r2SCAN run on zinc-blende GaSb (F-43m), -1.5% biaxial strain in the (110) plane finished: volume = 28 Å³/atom
HSE06+D3(BJ) run on TlSiS3 (P-31m), under biaxial strain of +1% in the (0001) plane finished: volume = 22 Å³/atom
r2SCAN run on Na2Cu2ZrO4 (C2/m) (remark: without LO-TO splitting) finished: highest zone-center phonon frequency = 740 cm-1
rVV10 run on Si2Te3 (P-31m) finished: theoretical band gap = 0.0 eV; vs lab value: Si2Te3 (hexagonal, P-31c): band gap 1.89 eV
LDA run on BN (F-43m), under biaxial strain of -1% in the (111) plane finished: theoretical band gap = 4.5 eV; vs lab value: unstrained BN (cubic, F-43m): band gap 6.1 eV (single crystal, indirect, absorption onset, reflectance and transmittance)
vdW-DF3-opt1 run on Ag3NbS2TeSe (Cm), -1% biaxial strain in the (001) plane finished: volume = 27 Å³/atom
PBEsol run on Rb2YScSe4 (P2/m) finished: static dielectric constant = 14
AM05 run on SrPb2S3 (P-3m1) finished: theoretical band gap = 1.2 eV
HSE06 run on LaLiBi2 (P4/nmm) finished: formation energy = -0.9 eV/atom
PBEsol run on IrRhCdPb (F-43m) finished: formation energy = 0.2 eV/atom
PET-OMat-S (machine-learned potential) run on Ba2SrMg2As4 (C2/m) finished: volume = 29 Å³/atom
LDA run on Sr2Ge (Fm-3m) (remark: doubtful: the gap is so narrow that the bands may be inverted) finished: mean electron effective mass = 0.54 m_e
PET-OMat-S (machine-learned potential) run on RuAu5 (Cmmm) finished: lowest optical phonon at the zone centre (negative if imaginary) = 67.55 cm⁻¹
r2SCAN run on CuAuZnSnSe4 (I-4) finished: volume = 24 Å³/atom
BEEF-vdW run on Mg2Pb5S4Se3 (R3m) (remark: doubtful: it includes the strain energy of another functional's geometry) finished: formation energy = -0.8 eV/atom
PBEsol run on C (Fd-3m), -1% uniaxial strain along [110] finished: theoretical smallest direct gap = 5.381 eV; vs lab value: unstrained C (diamond, Fd-3m): smallest direct gap 7.3 eV (Γ25'v to Γ15c)
WC run on Nb3VCN2 (Immm) finished: density of states within about 0.2 eV of the Fermi level = 0.550 states/eV per atom
LDA run on Ca2SiSe2S2 (Cc) (remark: doubtful: it includes the strain energy of another functional's geometry) finished: energy of mixing from Ca2SiS4 and Ca2SiSe4 in the Ama2 structure = -5.07 meV/atom
r²SCAN+D3(BJ)-ATM+SOC run on Ar (Pm-3n) finished: theoretical smallest direct gap = 9.297 eV; vs lab value: Ar (fcc, Fm-3m): band gap 14.2 eV
PBEsol run on Ba2Cd2Au4ZnCu (C222) finished: formation energy = -0.4 eV/atom
PET-OMAD-S (machine-learned potential) run on AlAsO4 (F-43m) finished: shear modulus (Hill average) = 28.79 GPa, Young's modulus (Hill average) = 79.12 GPa, elastic constant C11 = 124.5 GPa, elastic constant C12 = 95.20 GPa, elastic constant C44 = 45.18 GPa, Poisson's ratio (Hill average) = 0.374
vdW-DF2 run on B19 WIr, under biaxial strain of -1.5% in the (010) plane finished: volume = 16 Å³/atom; vs lab value: unstrained WIr (Pmma): volume 14.78 Å³/atom (diffraction)
LDA run on MnZnSe2 (R-3m) (remark: not the ground state) finished: density of states within about 0.2 eV of the Fermi level = 0.365 states/eV per atom, mean Fermi velocity = 3.667 10⁵ m/s, spin polarisation near the Fermi level = 12.58 %, largest spin moment on one atom = 4.519 μB
r2SCAN run on ZnAlBO4 (I-4) finished: lattice constant a = 4.498 Å, lattice constant c = 6.993 Å, density = 3.925 g/cm³, mean distance to the nearest neighbour = 1.589 Å, shortest distance from Al to its first shell of neighbours = 1.768 Å, longest distance from Al to its first shell of neighbours = 1.768 Å
rev-vdW-DF2 run on Ta2HfMoP4 (Pmm2) finished: density of states within about 0.2 eV of the Fermi level = 0.233 states/eV per atom
r2SCAN run on TiMoSi2C4 (P3m1), P = 16 GPa finished: density of states within about 0.2 eV of the Fermi level = 0.215 states/eV per atom
r2SCAN run on Mg3BN3 (P4/mmm), under biaxial strain of -2% in the (001) plane (remark: without LO-TO splitting) finished: highest zone-center phonon frequency = 1792 cm-1
PBEsol+SOC run on Heusler TiFe2Sn (Fm-3m) finished: theoretical band gap = 0.0 eV
LDA run on TiNbGaC (P63mc) finished: theoretical band gap = 0.0 eV
PET-OMAD-S (machine-learned potential) run on PdGa (P213) finished: shear modulus (Hill average) = 50.45 GPa, Young's modulus (Hill average) = 135.4 GPa, elastic constant C11 = 215.3 GPa, elastic constant C12 = 106.1 GPa, elastic constant C44 = 47.87 GPa, Poisson's ratio (Hill average) = 0.342
BEEF-vdW run on 1T-SiTe2, +1% uniaxial deformation along [11-20] (remark: doubtful) finished: density of states within about 0.2 eV of the Fermi level = 0.466 states/eV per atom
r2SCAN run on MgV2S2O4 (C2/m) finished: mean electron effective mass = 2.07 m_e